Experimentally, TaNO (P21/c) has a smallest direct gap of 2.67 eV (powder, optical). According to HSE06@PBE, β-TaNO [P21/c] has a computed minimum vertical band gap of 3.517 eV.

As measured, Y2Si2O7 (P21/c) has a density of 4.04 g/cm³ (γ, theoretical (X-ray) density). According to PBE, γ-Y2Si2O7 [P21/c] has a calculated density of 3.958 g/cm^3, a mean distance to the closest neighbouring atom of 1.755 Å, an a of 4.752 Å, a lattice parameter b of 10.91 Å, a length of lattice vector c of 5.636 Å and a conventional unit cell angle β of 96.19 deg.

According to SCAN, Sn5C3 [Pm] (3 GPa) has a computed band gap Eg of 0.00 eV.

According to PBE, beta-Ge3N4 [P63/m] has an atomic volume of 12.9 A^3/atom.

At the PET-OMat-S (machine-learned potential) level, AlBAsSb [Pmm2] shows an atomic volume of 21.3 A^3/atom.

At the WC level, NbTaC [P3m1] shows an atomic volume of 13.8 A^3/atom.

Measurements on unstrained TaGe2 (P6222) find a volume of 15.79 Å³/atom (diffraction). According to r2SCAN, TaGe2 [I4/mmm] (under uniaxial strain of +3% in the [100] direction) has an atomic volume of 16.4 A^3/atom.

In experiments on ZrOS (P213), the volume is 15.40 Å³/atom (diffraction). At the PBEsol level, ZrOS [P213] shows an atomic volume of 15.3 A^3/atom.